DFT results

CdZnSe2 (#160), -1% biaxial strain in the (0001) plane by DD-RSH-CAM -> calculated electronic band gap 1.93 eV; vs experiment: unstrained CdZnSe2 (alloy, F-43m): band gap 2.1 eV (experimental value quoted from Adachi's 2009 compilation)
RbLiSnCl6 (#149), at 3 GPa by r2SCAN -> calculated electronic band gap 3.58 eV
Zr3TiS8 (#166) by HSE06 -> calculated electronic band gap 0.83 eV
SnGe5N8 (#6) by HSEsol+SOC -> calculated electronic band gap 3.24 eV
MgCd2SeSTe (#8), +2% biaxial strain in the (001) plane by RS-DDH -> calculated electronic band gap 2.17 eV
W2Nb (#63), +2.4% biaxial strain in the (100) plane by HSE06 -> calculated electronic band gap 0.00 eV
Sc4Hf2AlInC2 (#139) by SCAN+rVV10 -> calculated electronic band gap 0.00 eV
WRu4Al3 (I4/mmm), -0.75% uniaxial strain along [100] by HSE06 -> calculated electronic band gap 0.00 eV